Compound; Symmetry; Case; Theory; Remark; Result; measured
CaPbF6; Fm-3m; -; r²SCAN; -; theoretical Eg 4.52 eV; -
A15-type V3Ge; -; -; r²SCAN+rVV10; -; atomic volume 13.2 Å³/atom; volume 13.69 Å³/atom (diffraction)
InGa3P2Sb2; R3m; -; GGA-PBEsol; without LO-TO splitting; top zone-centre optical mode 351 1/cm; -
tetragonal Fe2CoGe; P4/mmm, no. 123; -; PBEsol+DMFT; -; "largest local d moment surviving at long times in the paramagnet 1.955 μ_B; maximum instantaneous local moment of a d shell 2.402 μ_B"; -
orthorhombic Hf3SiO8; Immm, no. 71; -; WC; -; theoretical Eg 2.67 eV; -
orthorhombic RbSr2TaO5; Immm, no. 71; on the lattice of RbBa2TaO5; evGW0@r²SCAN; -; theoretical lowest direct band-gap energy E_dir 4.931 eV; -
monoclinic TeSbI; P21/m, no. 11; -; DFT-LDA; -; atomic volume 35.0 Å³/atom; TeSbI (C2/m): volume 34.63 Å³/atom (diffraction)
Ti3GaAl2; Cmmm; -; GGA-PBEsol; -; "lowest q = 0 optical phonon frequency ν_opt (minus sign if imaginary) 166.2 1/cm; electron-phonon coupling constant λ 0.400; electron mean free path (EMFP) at 300 K 5.334 nm"; -